[HSE06 hybrid DFT] La2CF2 (P-3m1): conduction-band effective mass = 0.62 m_0
[SG4] cubic perovskite BaMoO3 (Pm-3m), -3% uniaxial strain along [111], other dimensions held: D(E) averaged from about 0.2 eV below to about 0.2 eV above EF = 0.348 states/eV per atom, elastic strain energy = 12.38 meV per atom, uniaxial stress σ (positive in tension) = -10.13 GPa
[PET-OMat-S (machine-learned potential)] ordered Al1.5In0.5SbBi (Fmm2, #42): bulk modulus = 41 GPa
[HSE06 hybrid DFT] CaZrF6 (R-3), on the lattice of CaTiF6: calculated direct band gap = 9.464 eV
[MS1] Y2InSi (Amm2): cell volume per atom = 25.1 Å^3/atom
[N12-SX] chalcostibite CuSbS2, +2.4% biaxial (100) strain at constant perpendicular cell length: calculated energy band gap = 1.37 eV; vs experimental value: unstrained CuSbS2 (Pnma): band gap = 1.5 eV (approximate)
[r²SCAN+D3(BJ)-ATM] TaPt8 (I4/mmm, #139), uniaxially strained by +1.6% along [100], zero transverse strain: D(E) averaged from about 0.2 eV below to about 0.2 eV above EF = 0.834 states/eV per atom, elastic strain energy = 4.521 meV per atom, uniaxial stress σ (positive in tension) = 5.746 GPa
[HSE06 hybrid DFT] MnP-type PdSn: cell volume per atom = 19.3 Å^3/atom; vs experimental value: volume = 18.74 Å³/atom (diffraction)
[M06-SX] Ti2TaW3 (P3m1): D(E) averaged from about 0.2 eV below to about 0.2 eV above EF = 0.463 states/eV per atom
[r2SCAN meta-GGA] Al4Ga2SbAs5 (R3, #146): reciprocal of the direction-averaged inverse hole effective mass = 0.241 m_0, ω_max(Γ) of the simulation cell = 360.0 1/cm, mixing enthalpy with respect to R3 Al2GaSb3 and R3 Al2GaAs3 = 20.25 meV per atom
[vdW-DF3-opt1] ordered Cs1.5Rb0.5Te (P-4m2, #115): bulk modulus = 12 GPa
[DFT-LDA] Sc3Pt2Zn (P4/mmm, #123): calculated energy band gap = 0.00 eV